Calculated properties

With GGA-PBEsol, we obtain for Dy$_4$Pt$_4$BiSb$_3$ in P$\bar{4}$3m, No. 215 a volume of 23.6 Å3/atom.

Calculations on MoZn$_2$Al in P4/mmm, No. 123 (+4.5% shear strain between [100] and [001]) with r²SCAN yield a density of states within about 0.2 eV of the Fermi energy of 0.553 states/eV per atom, a ⟨v$_F$⟩ of 3.755 10⁵ m/s, a strain energy of 9.911 meV/atom and a shear stress σ$_s$ of 4.902 GPa.

With HSE06+D3, we obtain for GaCl2I in P-1 (at 1 GPa) a volume of 30.7 Å3/atom.

With HISS, we obtain for Pt (+1% uniaxial strain along [001]) a density of states within about 0.2 eV of the Fermi energy of 1.309 states/eV per atom, a ⟨v$_F$⟩ of 5.288 10⁵ m/s, a strain energy of -0.620 meV/atom and a uniaxial stress (+ tensile, − compressive) of -0.277 GPa.

Calculations on MgIrSb in F$\bar{4}$3m, No. 216 with HISS yield a bulk modulus of 129 GPa.

With LDA (VWN)+SOC, we obtain for HfTa$_2$Mo in P4/mmm, No. 123 a density of states within about 0.2 eV of the Fermi energy of 1.224 states/eV per atom and a ⟨v$_F$⟩ of 4.058 10⁵ m/s.

Calculations on Bi$_2$As$_3$P$_3$S$_{12}$ in Pm, No. 6 with M06-HF yield a computed E$_g$ of 5.38 eV.

Calculations on α-Sr2VO4 in I4/mmm (+0.8% biaxial strain in the (100) plane) with PBEsol+DMFT yield a maximum dynamically screened moment of a d shell in the paramagnetic state of 0.691 μ_B, a largest instantaneous d-shell magnetic moment of 1.576 μ_B and a quasiparticle mass renormalisation of 2.144.

With PET-MAD-S 1.6 (machine-learned potential), we obtain for ordered AgAl$_{0.5}$Ga$_{0.5}$SeTe in C2, No. 5 a Voigt–Reuss–Hill shear modulus of 15.05 GPa, an E$_{Hill}$ of 40.82 GPa, a Poisson's ratio ν$_H$ in the Hill approximation of 0.356, a speed of sound (longitudinal, polycrystalline) of 3.517 km/s, a transverse sound velocity v$_t$ of the polycrystalline aggregate of 1.661 km/s and an elastic Debye temperature θ$_D$ of 184.1 K.

Calculations on Sc$_2$Ti$_4$O$_{11}$ in C2/m, No. 12 with MACE-MPA-0 (machine-learned potential) (remark: without LO-TO splitting) yield a top zone-centre optical mode of 932 cm-1.

Calculations on ordered Zr$_{0.5}$Hf$_{0.5}$Ir$_3$ in P4/mmm, No. 123 with r²SCAN yield a formation enthalpy of -0.82 eV atom⁻¹.

With HSE, we obtain for YCuSnSe$_2$S in Cc, No. 9 (-1.2% biaxial strain in the (100) plane) a computed E$_g$ of 2.01 eV.

Calculations on ordered Sr$_{0.5}$Ca$_{0.5}$LaPd$_2$As$_2$ in C2/m, No. 12 with BEEF-vdW yield a volume of 23.2 Å3/atom.

With GGA-PBEsol, we obtain for RhCuAl2 in Fm-3m a C$_{44}$ of 104.5 GPa, an intraband plasma frequency ω$_p$ (isotropic average) of 7.332 eV, a product of resistivity and electron mean free path, averaged over directions of 8.117 10⁻¹⁶ Ω m² and a Poisson's ratio ν$_H$ in the Hill approximation of 0.355.

Calculations on BeMg3S4 in Cm with r2SCAN+D3(BJ)-ATM (remark: doubtful: it includes the strain energy of another functional's geometry) yield a formation enthalpy of -1.54 eV atom⁻¹.

Calculations on Ir$_6$Zn$_3$Zr$_2$Al in Immm, No. 71 with r²SCAN yield a mass per unit volume of 14.48 g/cm^3, a mean nearest-neighbour distance of 2.618 Å, a unit cell dimension a of 4.387 Å, a cell parameter along the b axis of 6.230 Å, a unit cell dimension c of 13.08 Å and an average nearest-neighbor distance around Al (CN = 8) of 2.587 Å.

Calculations on RbCa$_2$TaO$_5$ in Immm, No. 71 with HSE yield a computed direct band gap of 4.925 eV, a Voigt–Reuss–Hill shear modulus of 62.85 GPa, an E$_{Hill}$ of 160.0 GPa, a Poisson's ratio ν$_H$ in the Hill approximation of 0.273, a speed of sound (longitudinal, polycrystalline) of 6.119 km/s and a transverse sound velocity v$_t$ of the polycrystalline aggregate of 3.420 km/s.

With PET-OMAD-S (machine-learned potential), we obtain for NbPt$_3$ in P4/mmm, No. 123 a volume of 15.4 Å3/atom. When NbPt3 (P21/m) is measured, the volume is 15.35 Å³/atom (diffraction).

Calculations on KNbF6 in Fm-3m with PET-MAD-S 1.6 (machine-learned potential) yield a formation enthalpy of -3.40 eV atom⁻¹.

With WC, we obtain for LaRu2Ge2 in I4/mmm a volume of 18.5 Å3/atom.

Calculations on MgHgO2 in R-3m (+2.4% uniaxial strain along [0001], other dimensions held) with r²SCAN yield a mean nearest-neighbour distance of 2.049 Å and a first-shell O bond distance (max.) of 2.134 Å.

With PET-OMat-S (machine-learned potential), we obtain for Hf$_2$Ta$_2$CN$_3$ in P4mm, No. 99 a Voigt–Reuss–Hill shear modulus of 132.2 GPa, an E$_{Hill}$ of 341.4 GPa, a C$_{11}$ of 462.2 GPa, a C$_{12}$ of 271.3 GPa, a C$_{13}$ of 120.2 GPa and a C$_{33}$ of 512.1 GPa.

With WC, we obtain for SrSF in C2/m, No. 12 a computed direct band gap of 2.535 eV.

With MS-B86bl, we obtain for WNi$_3$MgZn in I4/mmm, No. 139 a density of states within about 0.4 eV of the Fermi energy of 0.529 states/eV per atom and an E$_{mix}$ (ref. WNi$_3$Zn$_2$ and WNi$_3$Mg$_2$, both P4/mmm) of -19.24 meV/atom.